First-principles data

Formula; Symmetry; Case; experiment; Theory; Remark; Result
LiInOTe; Pmm2; -; -; DFT (PBEsol); -; "mean density of states in a window of roughly ±0.2 eV centred on EF 0.264 states/eV per atom; average vF 4.537 10⁵ m/s; arithmetic mean of the Voigt and Reuss shear moduli 9.95 GPa; Young's modulus (Voigt–Reuss–Hill average) 27.32 GPa; isotropic Poisson ratio (VRH) 0.373; longitudinal wave velocity of the polycrystalline aggregate 3.078 km s⁻¹"
rhombohedral ordered Sc₀.₆In₀.₄N; R-3m; -; -; DFT (PBEsol); -; ΔHf -1.2 eV atom⁻¹
rhombohedral ordered Cd₀.₅Zn₀.₅Te; R3m; -; -; PET-MAD-S 1.6 (machine-learned potential); -; lowest zone-centre optic mode frequency (negative when imaginary) 37.55 cm⁻¹
LaGaO3; Pm-3m; -; LaGaO3 (Pnma): volume 11.74 Å³/atom (diffraction); DFT (PBEsol); -; cell volume per atom 12 A^3/atom
rhombohedral Ag₂TaAsO₆; R-3; -; -; HSE06@PBE; -; calculated E_gap 3.1 eV
GeSiN2O; Cm; +0.5% uniaxial strain along [100]; -; DFT (PBEsol); -; me* 0.45 m_e
HfZrO4; P21; +3.6% biaxial strain in the (010) plane; -; DFT (PBEsol); -; "a 5.287 angstrom; b 5.032 angstrom; lattice constant c 5.459 angstrom; crystal density 7.740 g/cm^3; average nearest-neighbor distance 2.072 angstrom; d_min(O–first shell) 2.032 angstrom"
trigonal Co-Ag-Cu compound CoAgCu; P3m1; +4.5% shear strain between [11-20] and [0001]; -; DFT (PBEsol); -; net magnetization 0.0 μ_B/atom
NaLiSe2; P63/mmc; on the lattice of NaLiS2; -; DFT (r2SCAN); -; harmonic average of the effective mass of holes over crystal directions 0.597 m_e
rhombohedral Ni-Cu compound Ni₂Cu₅; R-3m; -; -; DFT (PBEsol); -; mean density of states in a window of roughly ±0.2 eV centred on EF 0.530 states/eV per atom
trigonal Ga₂CS; P3m1; +3.6% biaxial strain in the (10-10) plane, other dimensions held; -; HSE06@PBE; -; calculated E_gap 1.7 eV
orthorhombic tungsten molybdenum chromium carbide (W₂MoCrC₄); Pmm2; -1% biaxial strain in the (001) plane; -; MACE-MPA-0 (machine-learned potential); -; cell volume per atom 10 A^3/atom
hexagonal WPCl; P-6m2; on the lattice of WPBr; -; PBE+D3(BJ); -; mean density of states in a window of roughly ±0.2 eV centred on EF 0.897 states/eV per atom
tetragonal cesium silver indium arsenide (CsAg₂In₂As₃); P-4m2; +0.75% biaxial strain in the (001) plane; -; DFT (PBEsol); -; perpendicular strain ε⊥ along the (001) normal -0.886 %
Zr2SnTiO8; I-42m; -; -; DFT (PBE); -; "crystal density 5.815 g/cm^3; average nearest-neighbor distance 1.989 angstrom; a 5.068 angstrom; lattice constant c 10.61 angstrom; average nearest-neighbor distance at the 4-coordinate Ti site 1.868 angstrom"
trigonal ordered Cd₀.₂₅Zn₀.₇₅O; P3m1; +1.5% uniaxial strain along [0001]; -; DFT (PBEsol); -; "strain energy per atom 1.232 meV/atom; σ_uniaxial (tensile > 0) 2.162 GPa"
tetragonal ordered PbZr₀.₅Ti₀.₅O₃; P4/mmm; -; -; DFT (PBE); doubtful; harmonic average of the effective mass of holes over crystal directions 0.459 m_e
hexagonal ordered In₀.₅Al₀.₅Sn₂C; P-6m2; -; -; SevenNet-0 (machine-learned potential); without LO-TO splitting; highest Γ-point phonon frequency 259 cm⁻¹
tetragonal Ti-Ni-In compound Ti₂Ni₂In; P4₂/mnm; -; -; DFT (PBE); -; ΔHf -0.4 eV atom⁻¹
cubic manganese platinum arsenide (MnPtAs); F-43m; -; -; DFT (r2SCAN); without LO-TO splitting; highest Γ-point phonon frequency 198 cm⁻¹
orthorhombic barium zinc sulfide (Ba₂ZnS₃); Pnma; -1.5% biaxial strain in the (001) plane; unstrained Ba2ZnS3 (Pnma): volume 26.74 Å³/atom (diffraction); PET-OMat-S (machine-learned potential); -; cell volume per atom 27 A^3/atom
β-brass (CuZn); -; -; -; r²SCAN+rVV10; -; "mean density of states in a window of roughly ±0.2 eV centred on EF 0.235 states/eV per atom; average vF 14.06 10⁵ m/s"
L12 Pt3Sn; Pm-3m; -0.75% biaxial strain in the (110) plane; -; DFT (PBEsol); -; lowest zone-centre optic mode frequency (negative when imaginary) 87.81 cm⁻¹
rhombohedral LaInO₃ (lanthanum indium oxide); R-3c; -2% uniaxial strain along [0001]; unstrained LaInO3 (Pnma): volume 13.97 Å³/atom (295 K, diffraction); DFT (PBE); -; cell volume per atom 15 A^3/atom
orthorhombic ordered Sr₀.₅Ca₀.₅TiO₃; Cmmm; +2% biaxial strain in the (001) plane; -; DFT (r2SCAN); -; average in-plane stress (σxx + σyy)/2 (tensile > 0) 6.191 GPa
cubic gold manganese silicide (AuMnSi); F-43m; -; -; DFT (r2SCAN); -; cell volume per atom 18 A^3/atom
orthorhombic AlB₃N₂As₂; Pmm2; -; -; PBE0@PBE; doubtful: the k-points may have missed a band edge, or a crossing of bands; calculated E_gap 1.7 eV
rhombohedral lithium gold copper antimonide (Li₄AuCuSb₂); R3m; +3% biaxial strain in the (0001) plane, other dimensions held; -; PBE0; -; calculated smallest direct gap 0.931 eV
rhombohedral ordered Al₀.₅In₀.₅N; R3m; +1% biaxial strain in the (0001) plane; Al0.5In0.5N (alloy, wurtzite, P63mc): optical gap 2.56 eV (film, sputtered on sapphire, degenerate n-type 10^20-10^21 cm-3, Burstein-Moss shifted); DFT (PBE); -; calculated smallest direct gap 0.881 eV
tetragonal ordered Ba₀.₅Ca₀.₅ZrO₃; P4/mmm; -; -; DFT (r2SCAN); doubtful; harmonic average of the effective mass of holes over crystal directions 1.303 m_e
trigonal NbWS₃Se; P3m1; +2% uniaxial strain along [11-20], other dimensions held; -; GFN1-xTB (tight binding); -; calculated E_gap 0.0 eV
tetragonal GeBiSbSe₄; I-4m2; -; -; DFT-LDA; -; cell volume per atom 26 A^3/atom